First-principles data

rhombohedral BrCl2Rb (#166), +2% biaxial strain in (0001), no Poisson relaxation by evGW@r2SCAN → calculated energy band gap 6.2 eV
HfIr8 (I4/mmm) by r²SCAN → calculated energy band gap 0.0 eV
rhombohedral Br6NiSr (#148) by r²SCAN → calculated energy band gap 0.5 eV
SrYF5 (C2/c) by LDA (VWN) → calculated energy band gap 7.0 eV
orthorhombic ErISe (#59) by HSE06+D3(BJ) (remark: not the ground state; doubtful) → calculated energy band gap 2.8 eV
rhombohedral BaO3Si (#166) by HSE06 → calculated energy band gap 5.4 eV
monoclinic AuBiO2 (#11) by DD-r2SCANH → calculated energy band gap 2.0 eV
monoclinic CHN5O3 (#9), uniaxial [001] strain of -1.6% by r2SCAN+rVV10 → calculated energy band gap 3.4 eV
NbO (P4/nmm), on the lattice of VO by r²SCAN → calculated energy band gap 0.0 eV [measured: unstrained NbO (NaCl type, Pm-3m): band gap 0 eV (a metal, no gap)]
triclinic C14H14Cl2N2OHg (#2) by optB88-vdW → calculated energy band gap 2.1 eV
rhombohedral AlGaN2 (#166) by evGW0@r2SCAN → calculated energy band gap 4.0 eV
CS2 (Cmce) by DD-r2SCANH → calculated energy band gap 5.8 eV
TaW3 (Immm), +3% biaxial strain in the (100) plane by LDA → calculated energy band gap 0.0 eV
monoclinic AsS3Sn (#12) by evGW0@r2SCAN → calculated energy band gap 1.9 eV
Ir7Pd2 (P-31m), on the lattice of Ir7Ni2 by HSE06 → calculated energy band gap 0.0 eV
orthorhombic Hf3Ru4Zr (#69) by HSE06 → calculated energy band gap 0.0 eV
C22H12S2 (P1) by HSE06+D3(BJ) → calculated energy band gap 1.8 eV
orthorhombic Al2InN4Sc (#65), 1.5 GPa by HSE06 → calculated energy band gap 3.1 eV
monoclinic Al7P6Sb (#8) by GW (G0W0 from HSE06) → calculated energy band gap 1.5 eV
rhombohedral BrRb (#160) by HSE06 → calculated energy band gap 5.2 eV [measured: BrRb (rocksalt, Fm-3m): band gap 7.4 eV]
tetragonal AsCeSb (#129) by HSE06 → calculated energy band gap 0.0 eV
C14H12N2Se4 (P-1), at 2 GPa by GW (G0W0 from HSE06) → calculated energy band gap 1.9 eV
cubic AuF6P (#225) by optB86b-vdW → calculated energy band gap 1.2 eV
trigonal Ge4Ni4Pt3 (#156) by SOGGA → calculated energy band gap 0.0 eV
Hf2NbAl (Cmcm), -3% uniaxial strain along [001] by HSE06 → calculated energy band gap 0.0 eV
orthorhombic BaCd2Pd (#63) by GAM → calculated energy band gap 0.0 eV
triclinic MnC18N5H16O4 (#2), +4.5% uniaxial deformation along [001], cell otherwise fixed by RS-DDH → calculated energy band gap 3.9 eV
triclinic C31H27NO (#1), +1.2% (100) biaxial strain by optB88-vdW → calculated energy band gap 2.0 eV
Cu3PSe4 (Pmn21), +1% uniaxial strain along [100] by r²SCAN → calculated energy band gap 0.3 eV [measured: unstrained Cu3PSe4 (Pmn21): band gap 1.4 eV (powder, 295 K, diffuse reflectance)]
monoclinic AgLa3O6 (#10), with the lattice vectors of La3CuO6 by evGW0@r2SCAN → calculated energy band gap 3.0 eV
monoclinic In2O7Si2 (#11), with the lattice vectors of Y2Si2O7 by mBJ → calculated energy band gap 4.1 eV
monoclinic CuMnNaSe2 (#8) by HSE06 → calculated energy band gap 1.8 eV